Simulation summary

Crystal; Space group; System; lab value; Method; Result
B2NP; P-4m2, #115; at 8 GPa; -; DFT-HSE06; "lattice constant a 2.853 Å; lattice constant c 4.088 Å; density 3.324 g/cm³; mean distance to the nearest neighbour 1.708 Å; shortest distance from P to its first shell of neighbours 1.867 Å; longest distance from P to its first shell of neighbours 1.867 Å"
ScInN2; I41/amd, #141; at 2.5 GPa; -; DFT-r2SCAN; "lattice constant a 4.585 Å; lattice constant c 9.102 Å; density 6.520 g/cm³; mean distance to the nearest neighbour 2.240 Å; shortest distance from In to its first shell of neighbours 2.293 Å; longest distance from In to its first shell of neighbours 2.328 Å"
TaWMo2N4; P-3m1, #164; at 6 GPa; -; DFT-r2SCAN; "lattice constant a 2.838 Å; lattice constant c 11.51 Å; density 12.68 g/cm³; mean distance to the nearest neighbour 2.162 Å; shortest distance from Ta to its first shell of neighbours 2.234 Å; longest distance from Ta to its first shell of neighbours 2.234 Å"
LiS8; P-1, #2; at 4.5 GPa; -; rVV10; "lattice constant a 4.989 Å; lattice constant b 6.237 Å; lattice constant c 6.093 Å; density 2.563 g/cm³; mean distance to the nearest neighbour 1.973 Å; shortest distance from S to its first shell of neighbours 1.911 Å"
CaWO4; I41/a; at 3 GPa; CaWO4 (scheelite, I41/a) at ambient pressure: a = 5.24, c = 11.38 Å, density = 6.12 g/cm³ (X-ray density); DFT-HSE06; "lattice constant a 5.208 Å; lattice constant c 11.24 Å; density 6.275 g/cm³; mean distance to the nearest neighbour 1.885 Å; shortest distance from O to its first shell of neighbours 1.778 Å; longest distance from O to its first shell of neighbours 1.778 Å"
InGaPSb; Pmm2; -; -; DFT-r2SCAN; "lattice constant a 4.206 Å; lattice constant b 4.266 Å; lattice constant c 6.057 Å; density 5.153 g/cm³; mean distance to the nearest neighbour 2.530 Å; shortest distance from Ga to its first shell of neighbours 2.456 Å"
Be2SSe; P-4m2, #115; -; -; DFT-r2SCAN; "lattice constant a 3.551 Å; lattice constant c 5.018 Å; density 3.388 g/cm³; mean distance to the nearest neighbour 2.155 Å; shortest distance from Se to its first shell of neighbours 2.213 Å; longest distance from Se to its first shell of neighbours 2.213 Å"
Mg2FeH6; Fm-3m, #225; at 20 GPa; Mg2FeH6 (Fm-3m) at ambient pressure: a = 6.43 Å (diffraction), density = 2.72 g/cm³; DFT-PBEsol; "lattice constant a 5.987 Å; density 3.420 g/cm³; mean distance to the nearest neighbour 1.658 Å; shortest distance from H to its first shell of neighbours 1.527 Å; longest distance from H to its first shell of neighbours 1.527 Å; change in volume -15.62 %"